copper zinc titanium sulfide (Cu2ZnTiS4) (Pmn21, no. 31) by PET-OMat-S+D3(BJ) (machine-learned potential) → K_0 85 GPa
Mn-Co-Tl compound MnCo5Tl6 (Cmmm, no. 65), +2% equibiaxial strain in (001) by HSE06 → magnetic moment per atom 1.25 μB/atom
Ba1 O6 Rh1 Sb1 (P-31c, no. 163) by r2SCAN → volume per atom 15.4 A^3/atom
μ-Nb7Co6, uniaxial strain ε = +2% along [1-100] by r2SCAN → density of electronic states g(E) within roughly 0.4 eV on either side of the Fermi level 1.010 states/eV per atom, ΔE vs. the undeformed cell 4.899 meV/atom, axial stress under uniaxial loading (tensile positive) 5.895 GPa
calcium zinc bismuth antimonide (CaZnBiSb) (I4/mmm, no. 139) by PBEsol → K_0 43 GPa
Br2 I1 K1 (P63/mmc, no. 194) by PET-MAD-S 1.6+D3(BJ) (machine-learned potential) (remark: doubtful: it relaxed to a cell whose proportions differ from the given one's by over 8%; without LO-TO splitting) → ω_max(Γ) 212 1/cm
Mo-Ru compound MoRu3 (Pmm2, no. 25), uniaxial strain ε = +1% along [010] by PET-OMat-S (machine-learned potential) → volume per atom 14.3 A^3/atom
yttrium silver selenide (Y5AgSe8) (I-4, no. 82) by r2SCAN → volume per atom 23.7 A^3/atom
Ge1 Se1 Te1, two-dimensional (2D) nanosheet by vdW-DF-cx → density of electronic states g(E) within roughly 0.2 eV on either side of the Fermi level 0.638 states/eV per atom
bixbyite yttrium sesquioxide by PBEsol → calculated lowest direct bandgap 4.134 eV [measured: band gap 5.6 eV (approximate)]
chromium disilicide (CrSi2) (Fddd, no. 70) by PBEsol → lowest zone-center optical phonon frequency (negative if imaginary) 182.7 1/cm, R(589 nm) 47.71 %, RI at 589 nm 4.023, absorption index k at 589 nm 2.355, RI at 193 nm 2.078, absorption index k at 193 nm 3.958 [measured: CrSi2 (P6222): refractive index 1.214 (at 193.7 nm, polycrystalline film, synchrotron ellipsometry)]
palladium zinc oxide (Pd3ZnO6) (Cmmm, no. 65), uniaxial strain ε = -0.5% along [010] by HSE06 → calculated lowest direct bandgap 1.190 eV, median optical transition energy 4.700 eV, ΔE vs. the undeformed cell 0.262 meV/atom, axial stress under uniaxial loading (tensile positive) -1.397 GPa
Rb1 S1 Sc1 Se1 (R3m, no. 160) by MS2 → volume per atom 25.9 A^3/atom
pyrochlore Lu2Ru2O7 by r2SCAN → cell parameter a 10.07 Å, mass density 8.629 g cm⁻³, mean distance to the closest neighbouring atom 2.047 Å [measured: a = 10.103 Å (pyrochlore)]
Fe-Ga-Al compound FeGa2Al6 (P-62m, no. 189) by r²SCAN+SOC → magnetic moment per atom 0.05 μB/atom
Nb-Ir-Ga-Bi compound Nb2Ir2GaBi (I-42d, no. 122) by HSE12s → volume per atom 19.2 A^3/atom
Bi2 P1 S2 (C2/m, no. 12) by mTASK → calculated lowest direct bandgap 1.037 eV
lanthanum yttrium silver oxide (La2YAg3O6) (C2/m, no. 12) by SevenNet-l3i5 (machine-learned potential) (remark: without LO-TO splitting) → ω_max(Γ) 577 1/cm
titanium iridium oxide (TiIrO3) (R-3m, no. 166) by r2SCAN (remark: doubtful: it relaxed to a cell whose proportions differ from the given one's by over 8%) → ΔH_f -0.80 eV/atom
Cd1 Co4 Mg6 Si4 Zn1 (Cm, no. 8) by SevenNet-l3i5 (machine-learned potential) → volume per atom 15.3 A^3/atom
scandium monoantimonide (ScSb) (P213, no. 198) by PBEsol → volume per atom 22.8 A^3/atom [measured: ScSb (Fm-3m): volume 24.87 Å³/atom (diffraction)]
F1 P1 S3 (Pc, no. 7) by r²SCAN+D3(BJ) → hole effective mass (harmonic mean over directions) 1.207 m₀
dibarium titanate (Ba2TiO4) (I4/mmm, no. 139) by PBEsol (remark: doubtful) → CBM effective mass 0.64 m₀
potassium manganese selenide (K2MnSe2) (Ibam, no. 72) by r2SCAN (remark: not the ground state) → ΔH_f -1.27 eV/atom